Computed values

Au3Mg4 (I4/mmm) was studied in hybrid DFT (HSE06), where its DOS within ~0.2 eV of E_F equals 0.269 states/eV per atom.
YbFCl (P4/nmm) (at 6 GPa) was studied in HSE06+BSE, where its median optical transition energy equals 10.31 eV.
Within PET-MAD-S 1.6 (machine-learned potential), β-molybdenum disilicide (P6_222) (uniaxial [11-20] strain of -0.5%) is found to have a mean atomic volume of 13.2 Å^3/atom. Measurements on unstrained MoSi2 (I4/mmm) find a volume of 13.42 Å³/atom (diffraction).
Cd5S3Se3Zn (P3m1) (-0.75% biaxial strain parallel to (10-10)) was studied in DFT (PBEsol), where its hole conductivity effective mass (directional harmonic mean) equals 0.237 m₀, its strain energy equals 0.857 meV atom⁻¹ and its average in-plane normal stress (+ tensile, − compressive) equals -0.597 GPa.